First-principles data

Calculations on chalcopyrite CdGeAs2 (space group I-42d) (under 1 GPa pressure) with SCAN+rVV10 yield a volume of 25 Å³ per atom.
Calculations on Mg2BeCd3Se6 (space group P3m1) with r²SCAN yield a volume of 26 Å³ per atom.
Calculations on CsPbSb (space group P63mc) with r²SCAN yield a volume of 44 Å³ per atom.
With MS-PBEl, we obtain for Cu3Al5 (space group Pmmm) a volume of 14 Å³ per atom.
Calculations on YSc2Ge4 (space group Immm) with GGA-PBEsol yield a volume of 19 Å³ per atom.
With rSCAN, we obtain for TiMn4Al (space group F-43m) a volume of 12 Å³ per atom.
With r²SCAN, we obtain for Ni2B (space group I4/mcm) a volume of 9 Å³ per atom. In the lab, it shows a volume of 8.82 Å³/atom (diffraction).
Calculations on Mg2CdZnS4 (space group Cm) (atomic ordering with R3m symmetry) with PET-OMat-S (machine-learned potential) yield a volume of 23 Å³ per atom.
With r²SCAN, we obtain for Hg2Be2SeTe3 (space group P3m1) (+0.8% biaxial strain in the (10-10) plane) a volume of 28 Å³ per atom.
With PET-MAD-S 1.6+D3(BJ) (machine-learned potential), we obtain for LuHI2 (space group P63/mmc) ([11-20] axis strained uniaxially by +0.8%) a volume of 25 Å³ per atom.
Calculations on Ti4FeZn (space group P4/mmm) with MACE-MPA-0 (machine-learned potential) yield a volume of 15 Å³ per atom.
With GGA-PBEsol, we obtain for Al2TiO5 (space group Pnnm) a volume of 12 Å³ per atom.